With PET-OMat-S (machine-learned potential), we obtain for trigonal AlCuAu in P3m1, No. 156 (pressure: 9 GPa) an atomic volume of 14.3 Å^3/atom. Measurements on TiH2 (Fm-3m) find a volume of 7.25 Å³/atom (diffraction). Calculations on δ-TiH2 in Fm-3m with GGA-PBE yield an atomic volume of 7.2 Å^3/atom. Calculations on trigonal AlInN₂ in P3m1, No. 156 (+1.5% equibiaxial strain in (0001), other strain components zero) with GGA-PBEsol yield an electron band mass of 0.13 m0. Calculations on rhombohedral InSbI₆ in R3, No. 146 with DFT-LDA yield a calculated min. direct gap of 1.568 eV. When unstrained CsCl (Pm-3m) is measured, the band gap is 8.3 eV. Calculations on B2 CsCl ((110) plane strained biaxially by -0.75%) with GW (G₀W₀@PBE) yield a calculated min. direct gap of 7.499 eV. Calculations on a two-dimensional structure of ZrSe₂ with GGA-PBE yield a directional harmonic mean hole mass ⟨1/m_h*⟩⁻¹ of 0.178 m0. With GW (G₀W₀@PBEsol), we obtain for LaYO3 in P-3m1 a calculated energy gap of 5.46 eV. Calculations on RuIr in P-3m1 with GGA-PBEsol yield an atomic volume of 13.7 Å^3/atom. With r²SCAN, we obtain for orthorhombic InB₂Sb₃ in Imm2, No. 44 a density of 6.075 g cm⁻³, a mean nearest-neighbor separation of 2.378 angstrom, a unit-cell parameter a of 3.950 angstrom, a lattice parameter b of 12.02 angstrom, a length of lattice vector c of 5.778 angstrom and a mean distance d_avg of the 4 nearest atoms from the B site of 2.333 angstrom. Calculations on RbBiO2 in R-3m with GW (G₀W₀@PBE) yield a calculated energy gap of 1.45 eV. Calculations on rhombohedral VScC₂ in R3̄m, No. 166 (+1.5% equibiaxial strain in (0001), other strain components zero) with r2SCAN+rVV10 yield a DOS within ~0.2 eV of E_F of 0.199 states/eV per atom and an average Fermi velocity of 4.364 10⁵ m/s. With HSE06@PBE, we obtain for CdZnS2 in P3m1 (-1.2% uniaxial strain along [0001]) a calculated min. direct gap of 2.500 eV.